Simulation summary

Task: estimate the rVV10 result for monoclinic GaSbSe (space group Pm).
Answer: highest Γ-point phonon frequency of the simulation cell 247.5 cm^-1

Task: estimate the r²SCAN result for rhombohedral LiRhSe2 (space group R3m).
Answer: average volume per atom 19.8 Å³ per atom

Q: What does PBEsol give for trigonal CsLiCdS2 (space group P3m1)?
A: The formation energy from the elements is -1.04 eV/atom.

Task: estimate the evGW0@PBEsol result for tetragonal Rb2Mg2PSb (space group P4mm).
Answer: theoretical minimum vertical band gap 2.101 eV

Task: estimate the WC result for cubic NiGe (nickel monogermanide) (space group P2_13).
Answer: theoretical energy gap 0.00 eV

Q: What does r2SCAN+rVV10 give for rhombohedral Na3Ag3Sb2 (space group R-3m) (uniaxial strain ε = +1% along [0001])?
A: The theoretical energy gap is 0.61 eV.

Q: What does MACE-MPA-0 (machine-learned potential) give for Sn3Ge3S2Se2Te2 (space group Cm)?
A: The average volume per atom is 27.1 Å³ per atom.

Task: estimate the TASK result for hexagonal CsCuTe (space group P-6m2).
Answer: theoretical energy gap 1.64 eV

Q: What does RPA@r2SCAN give for Nb4CoIr3 (space group I4/mmm)?
A: The mixing enthalpy with respect to P4/mmm NbIr and P4/mmm NbCo is 10.52 meV/atom.

Q: What does RPA@r2SCAN give for TaPt (space group P4/nmm)?
A: The formation energy from the elements is -0.67 eV/atom.

Task: estimate the PBEsol+DMFT result for cubic VMnAl2 (space group F-43m).
Answer: long-time d-shell moment in the paramagnet (maximum over sites) 0.078 Bohr magnetons and maximum short-time (τ = 0) d-shell moment 1.947 Bohr magnetons

Q: What does DD-r2SCANH give for tetragonal Al2CS (space group I-42d)?
A: The theoretical minimum vertical band gap is 2.893 eV.

Q: What does PBEsol give for AgRhS2 (space group P3m1)?
A: The formation energy from the elements is -0.33 eV/atom.

Task: estimate the PBEsol result for cubic NaKTe (space group F-43m).
Answer: average volume per atom 38.4 Å³ per atom
When NaKTe (Pnma) is measured, the volume is 33.78 Å³/atom (diffraction).

Q: What does r²SCAN give for hexagonal Lu2TeSeH2 (space group P-6m2) (superlattice with 1/1 periodicity)?
A: The directional harmonic mean hole mass ⟨1/mh*⟩⁻¹ is 0.207 m_0.

Task: estimate the HSE06 result for V6WGe (space group Pm-3).
Answer: bulk modulus K 218 GPa

Task: estimate the AM05 result for Sc2Se2Te (space group Immm) (+1% biaxial strain in the (100) plane).
Answer: average volume per atom 26.6 Å³ per atom

Q: What does WC give for cubic Gd3ScO (space group Pm-3m) (at 1.5 GPa) (remark: not the ground state)?
A: The average DOS within approximately ±0.2 eV of the Fermi level is 0.977 states/eV per atom, the spin polarization around the Fermi energy is -28.67 % and the largest local magnetic moment (spin contribution) is 6.982 Bohr magnetons.

Task: estimate the PBEsol result for tetragonal Ca2MoSeO8 (space group I-4).
Answer: formation energy from the elements -2.19 eV/atom

Task: estimate the r2SCAN+rVV10 result for triclinic BeAl2Te3Se (space group P1) (remark: doubtful).
Answer: directional harmonic mean hole mass ⟨1/mh*⟩⁻¹ 0.361 m_0

Q: What does MACE-MPA-0 (machine-learned potential) give for rhombohedral Pb5Sn2S5Se2 (space group R3m)?
A: The formation energy from the elements is -0.51 eV/atom.

Q: What does HSE06 give for trigonal PdCo2InSb (space group P3m1)?
A: The C33 is 224.9 GPa, the C44 is 54.48 GPa, the Hill-averaged Poisson ratio is 0.316, the longitudinal wave velocity of the polycrystalline aggregate is 4.719 km s⁻¹, the shear sound speed (polycrystalline) is 2.449 km s⁻¹ and the θD from the mean sound velocity is 323.3 K.

Task: estimate the PET-OMat-S (machine-learned potential) result for CdBeZn2S4 (space group R3m).
Answer: bulk modulus K 67 GPa

Q: What does WC give for tetragonal Mg2SiGeAs4 (space group I-4) (remark: without LO-TO splitting)?
A: The ω_max(Γ) is 388 cm^-1.

Task: estimate the HSE06 result for orthorhombic Cs2AuAs (space group Cmcm).
Answer: theoretical minimum vertical band gap 1.607 eV

Q: What does rVV10 give for SbS (space group P-3m1) (+1.5% shear strain between [11-20] and [0001]) (remark: without LO-TO splitting)?
A: The ω_max(Γ) is 256 cm^-1.

Q: What does PBEsol give for rhombohedral CsNaS (space group R-3m)?
A: The Hill shear modulus is 6.88 GPa, the Young's modulus (Voigt–Reuss–Hill average) is 17.78 GPa, the C11 is 25.81 GPa, the C12 is 9.99 GPa and the C13 is 12.43 GPa.

Task: estimate the HSE06+D3(BJ) result for monoclinic ZrTiPSe2 (space group P2/m).
Answer: average DOS within approximately ±0.4 eV of the Fermi level 0.295 states/eV per atom, Hill shear modulus 44.86 GPa, Young's modulus (Voigt–Reuss–Hill average) 110.0 GPa, highest Γ-point phonon frequency of the simulation cell 425.5 cm^-1, mixing enthalpy with respect to R-3m Ti2PSe2 and R-3m Zr2PSe2 34.29 meV/atom and Hill-averaged Poisson ratio 0.226

Q: What does DD-RSH-CAM give for tetragonal YGaO2S (space group P4mm)?
A: The theoretical minimum vertical band gap is 4.057 eV.

Q: What does rev-vdW-DF2 give for K2NiF4-type dibarium stannate ((001) in-plane biaxial strain of -1.6%)?
A: The E_strained − E_unstrained is 5.890 meV/atom and the mean in-plane normal stress in the tension-positive convention is -3.485 GPa.

Q: What does r²SCAN give for rhombohedral KMg4Sb3 (space group R-3m) (remark: without LO-TO splitting)?
A: The ω_max(Γ) is 311 cm^-1.

Task: estimate the B3LYP+SOC result for hexagonal BaAl2O4 (barium aluminum oxide) (space group P6_322) (+1.5% [1-100] uniaxial strain, lateral dimensions fixed).
Answer: frequency of the lowest Γ-point optical mode (negative values denote imaginary frequencies) 31.64 cm^-1